Simulation summary

Bi2S2Se (C2/m, No. 12); HSE06+D3(BJ); volume 26 Å³ per atom
Au2YGe2 (I4/mmm, No. 139), pressurized to 9 GPa; DFT-r2SCAN; volume 18 Å³ per atom
MgCa2N2 (C2/m, No. 12); DFT-r2SCAN; volume 17 Å³ per atom
Ba2CaB2O6 (C2/m); SevenNet-0 (machine-learned potential); volume 14 Å³ per atom [expt.: volume = 13.76 Å³/atom (diffraction)]
Au2SrO4 (I4_1/a, No. 88); DFT-r2SCAN; volume 14 Å³ per atom [expt.: volume = 13.88 Å³/atom (diffraction)]
MoAgNi2 (I-4m2); DFT-PBEsol; volume 13 Å³ per atom
CdS (P42/mnm); Stillinger-Weber (force field); volume 27 Å³ per atom [expt.: CdS (F-43m): volume = 24.81 Å³/atom (diffraction)]
HP-Bi2O3 (P31c, No. 159), (10-10) in-plane biaxial strain of +0.8%; DFT-HSE06; volume 17 Å³ per atom [expt.: unstrained Bi2O3 (P-421c): volume = 16.91 Å³/atom (diffraction)]
ordered Mg2Ta0.5Nb0.5N3 (Cm, No. 8), (100) in-plane biaxial strain of +0.8%; PET-OMAD-S (machine-learned potential); volume 13 Å³ per atom
Ti3Zr3Ge2As (P-62m, No. 189); DFT-PBEsol; volume 17 Å³ per atom
AlGa2P3 (I-4m2, No. 119), (001) in-plane biaxial strain of -0.75%; DFT-PBEsol; volume 20 Å³ per atom
AlCu4Y (F-43m, No. 216); DFT-PBEsol; volume 14 Å³ per atom
RhAsSe (P213); r2SCAN+rVV10; volume 18 Å³ per atom
In4PAsSb2 (P3m1); DFT-HSE06; volume 31 Å³ per atom
In2NiY (Cmcm, No. 63); SOGGA11; volume 22 Å³ per atom [expt.: volume = 20.52 Å³/atom (diffraction)]
Cu6InSn (P-6m2); MACE-MPA-0 (machine-learned potential); volume 14 Å³ per atom
AgSr2LiO4 (P4/mmm, No. 123), -3% [001] uniaxial strain; AM05; volume 14 Å³ per atom
IrRhZnGa (F-43m), +3% biaxial strain in the (110) plane; r2SCAN+SOC; volume 14 Å³ per atom
CoPS (Pmn2_1, No. 31); optB88-vdW; volume 14 Å³ per atom
AlCuCaSr (Cm, No. 8); DFT-HSE06; volume 32 Å³ per atom
OsGaCl6 (R-3m); DFT-r2SCAN (remark: not the ground state; doubtful: two programs disagree under PBEsol); volume 33 Å³ per atom
MoPt2Au2 (P-3m1), -1% uniaxial strain along [1-100]; MACE-MPA-0 (machine-learned potential); volume 16 Å³ per atom
PdLa3Ba (I4mm, No. 107); PET-OMat-S (machine-learned potential); volume 40 Å³ per atom
Al2In2N3As (Pm, No. 6), (001) in-plane biaxial strain of -3%; r2SCAN+SOC; volume 15 Å³ per atom
AlB2-type ZrB2; SOGGA; volume 10 Å³ per atom [expt.: volume = 10.18 Å³/atom (diffraction)]
Zn4SSe2Te (R3m); DFT (LDA); volume 22 Å³ per atom
4H-ZnS (P63mc), at 2.5 GPa; Stillinger-Weber (force field); volume 19 Å³ per atom [expt.: ZnS (4-layer polytype, P63mc) at ambient pressure: volume = 19.81 Å³/atom (diffraction)]
Ba2SrNBi (P4/mmm, No. 123); DFT-HSE06; volume 32 Å³ per atom
ZrSnCl6 (R-3, No. 148); DFT-PBEsol; volume 27 Å³ per atom
InAl4CuO8 (R3m, No. 160); r2SCAN+D3(BJ); volume 10 Å³ per atom
InHgPdBa (R3m, No. 160); HSEsol; volume 28 Å³ per atom
ZnNa2SiSe4 (I-4, No. 82); DFT-PBEsol; volume 25 Å³ per atom